First-principles data

At the BEEF-vdW level, TiB (Pnma) (+3% uniaxial strain along [100]) shows a density of states N(E) averaged over approximately EF ± 0.2 eV of 0.514 states/eV per atom, an elastic strain energy of 10.78 meV atom⁻¹ and a uniaxial stress (+ tensile, − compressive) of 10.89 GPa.
According to LDA, CdNa₂Br₄ (No. 65) (-0.75% uniaxial strain along [001]) has a CBM effective mass of 0.32 m_0.
According to r2SCAN+rVV10, Sr4Ni3As (Pmm2) has a theoretical band gap Eg of 0.00 eV.
According to BEEF-vdW, monostrontium ruthenate (No. 140) (at 3 GPa) has a mean atomic volume of 12.4 A^3/atom. In experiments on SrRuO3 (Pnma) at ambient pressure, the volume is 12.08 Å³/atom (diffraction).